{"compound": "MnPbTeO6", "space_group": "#149", "system": "neutral O monovacancy (V_O), supercell size: 27 atoms", "method": "r2SCAN+rVV10", "remark": "not the ground state", "total magnetic moment per cell [μ_B]": 9, "maximum atom-resolved spin moment [μ_B]": 2.666}
{"compound": "In2V2O7(110) slab", "space_group": "#12", "system": "10.3 Å thin film", "method": "PET-OMat-S (machine-learned potential)", "surface energy [J/m2]": 1.00}
{"compound": "Ge", "space_group": "#96", "system": "substitutional Li impurity (Li_Ge) (site 1 of 2), 1-in-48 replacement", "method": "DFT-r2SCAN", "lattice parameter along the a axis [angstrom]": 5.952, "cell parameter along the c axis [angstrom]": 7.115, "average bond length at the dopant site (4 nearest neighbors) [angstrom]": 2.823, "relative change in volume per atom [%]": 0.117}
{"compound": "Al5P3As2", "space_group": "#5", "method": "PET-MAD-S 1.6 (machine-learned potential)", "E_form [eV atom⁻¹]": -0.68}
{"compound": "Ti2In5", "space_group": "#127", "method": "HSEsol", "theoretical E_g [eV]": 0.00, "measured": "band gap = 0 eV (metallic, no gap)"}
{"compound": "GdRu2B2(001) slab", "space_group": "#70", "system": "7.3 Å thin film", "method": "DFT-PBEsol", "magnetic moment per atom [μ_B/atom]": 1.41}
{"compound": "Y2SnC", "space_group": "#166", "method": "DFT (LDA)", "near-Fermi-level density of states (DOS, window half-width ≈ 0.2 eV) [states/eV per atom]": 0.340, "average Fermi velocity [10⁵ m/s]": 5.652}
{"compound": "LaAgSeTe", "space_group": "#14", "system": "neutral Se on the Te site (Se_Te), 32-atom supercell, referenced to the pure elements", "method": "optB88-vdW", "remark": "doubtful: it includes the strain energy of another functional's geometry", "defect formation energy [eV]": -0.44}
{"compound": "CaPt4Ga6", "space_group": "P-6m2", "system": "Hg substituting for Ga (5-fold site), 1 in 18", "method": "OFR2", "near-Fermi-level density of states (DOS, window half-width ≈ 0.4 eV) [states/eV per atom]": 0.371}
{"compound": "Fe3Co4Ga", "space_group": "#123", "method": "r2SCAN+rVV10", "near-Fermi-level density of states (DOS, window half-width ≈ 0.4 eV) [states/eV per atom]": 0.247, "spin polarization around the Fermi energy [%]": 22.50, "maximum atom-resolved spin moment [μ_B]": 3.071}
{"compound": "VNbO4(100) slab", "space_group": "#113", "system": "9.4 Å thin film", "method": "vdW-DF", "remark": "doubtful: the gap is so narrow that the bands may be crossed or inverted", "theoretical E_g [eV]": 0.05}
{"compound": "Y3Sc3P2As3Sb", "space_group": "Cm", "method": "DFT (LDA)", "remark": "doubtful: it includes the strain energy of another functional's geometry", "E_form [eV atom⁻¹]": -1.43}
{"compound": "MgHf2Ni2", "space_group": "#127", "method": "DFT-HSE06", "theoretical E_g [eV]": 0.00}
{"compound": "V2W6CN7", "space_group": "P3m1", "method": "r2SCAN-L", "near-Fermi-level density of states (DOS, window half-width ≈ 0.4 eV) [states/eV per atom]": 0.459}
{"compound": "TbNbO4(010) slab", "space_group": "#15", "system": "11.0 Å thin film", "method": "DFT-PBEsol", "magnetic moment per atom [μ_B/atom]": 1.00}
{"compound": "SnGeSe4", "space_group": "#15", "system": "nanosheet, 1-layer", "method": "HSE12", "ionization potential (IP) [eV]": 6.52}